Simulation summary

Q: What does r2SCAN+U+rVV10 give for triclinic Co(N2H5)2(SO4)2 (P-1) (remark: without LO-TO splitting)?
A: The highest-frequency Γ mode without LO–TO splitting is 3448 cm^-1.

Q: What does r2SCAN+U give for LaTiSiO5 (C2/c) (remark: without LO-TO splitting)?
A: The highest-frequency Γ mode without LO–TO splitting is 943 cm^-1.

Task: estimate the r²SCAN result for orthorhombic ZnCrTiS4 (Imma) (remark: without LO-TO splitting).
Answer: highest-frequency Γ mode without LO–TO splitting 392 cm^-1

Q: What does r²SCAN give for LaCuMnSe3 (P21/m) (remark: without LO-TO splitting)?
A: The highest-frequency Γ mode without LO–TO splitting is 190 cm^-1.

Q: What does r²SCAN give for YRhO3 (Pnma) (remark: without LO-TO splitting)?
A: The highest-frequency Γ mode without LO–TO splitting is 618 cm^-1.

Q: What does r2SCAN+rVV10 give for monoclinic Ga2TeSeS (Cc) (remark: without LO-TO splitting)?
A: The highest-frequency Γ mode without LO–TO splitting is 383 cm^-1.

Q: What does r2SCAN+U give for Mg2Ni3O8 (C2/m) (remark: without LO-TO splitting)?
A: The highest-frequency Γ mode without LO–TO splitting is 698 cm^-1.

Q: What does r2SCAN+rVV10 give for tetragonal RbLiSe (P4/nmm) (remark: without LO-TO splitting)?
A: The highest-frequency Γ mode without LO–TO splitting is 362 cm^-1.

Q: What does r²SCAN give for orthorhombic AgSe2 (Pnnm) (remark: without LO-TO splitting)?
A: The highest-frequency Γ mode without LO–TO splitting is 288 cm^-1.

Q: What does r²SCAN give for SiO2 (Pm-3m) (remark: has imaginary modes; without LO-TO splitting)?
A: The highest-frequency Γ mode without LO–TO splitting is 1260 cm^-1.
In the lab, SiO2 (rutile (stishovite), P42/mnm) shows a highest zone-centre phonon of 967 cm⁻¹ (Raman scattering).

Task: estimate the r²SCAN result for rhombohedral Ca3WO6 (R-3) (remark: without LO-TO splitting).
Answer: highest-frequency Γ mode without LO–TO splitting 810 cm^-1
Experiment gives Ca3WO6 (P21/c) a highest zone-centre phonon of 811 cm⁻¹ (powder, Raman).

Task: estimate the r²SCAN result for tetragonal ZnHfN2 (I41/amd) (remark: has imaginary modes; without LO-TO splitting).
Answer: highest-frequency Γ mode without LO–TO splitting 581 cm^-1

Task: estimate the r²SCAN result for tetragonal Ni2B (I4/mcm) (remark: without LO-TO splitting).
Answer: highest-frequency Γ mode without LO–TO splitting 498 cm^-1

Q: What does r²SCAN give for monoclinic CsTlPb (Cm) (remark: without LO-TO splitting)?
A: The highest-frequency Γ mode without LO–TO splitting is 110 cm^-1.

Q: What does r²SCAN give for Ba3SnO4 (Pmn21) (remark: has imaginary modes; without LO-TO splitting)?
A: The highest-frequency Γ mode without LO–TO splitting is 513 cm^-1.

Q: What does r2SCAN+rVV10 give for orthorhombic ordered Hg0.5Zn0.5Te (Pna21) (remark: without LO-TO splitting)?
A: The highest-frequency Γ mode without LO–TO splitting is 183 cm^-1.

Task: estimate the r2SCAN+rVV10 result for cubic ordered CdTe0.875Se0.125 (F-43m) (remark: without LO-TO splitting).
Answer: highest-frequency Γ mode without LO–TO splitting 162 cm^-1

Q: What does r2SCAN+rVV10 give for K2HI (Pnma) (remark: without LO-TO splitting)?
A: The highest-frequency Γ mode without LO–TO splitting is 711 cm^-1.

Task: estimate the PBEsol+U result for monoclinic MgMnTi(PO4)3 (Cc) (remark: without LO-TO splitting).
Answer: highest-frequency Γ mode without LO–TO splitting 1186 cm^-1

Task: estimate the r²SCAN result for Ag2FeSiS4 (Pc) (remark: without LO-TO splitting).
Answer: highest-frequency Γ mode without LO–TO splitting 509 cm^-1

Q: What does r2SCAN+U give for monoclinic MgFeCr4O8 (Cm) (remark: without LO-TO splitting)?
A: The highest-frequency Γ mode without LO–TO splitting is 683 cm^-1.

Q: What does r²SCAN give for rhombohedral Rb3Sc(OH)6 (R-3c) (remark: has imaginary modes; without LO-TO splitting)?
A: The highest-frequency Γ mode without LO–TO splitting is 3805 cm^-1.

Q: What does r²SCAN give for hexagonal HfV4S8 (P63/mmc) (remark: without LO-TO splitting)?
A: The highest-frequency Γ mode without LO–TO splitting is 446 cm^-1.

Q: What does r²SCAN give for CsCl-type RhIn (Pm-3m) (remark: without LO-TO splitting)?
A: The highest-frequency Γ mode without LO–TO splitting is 175 cm^-1.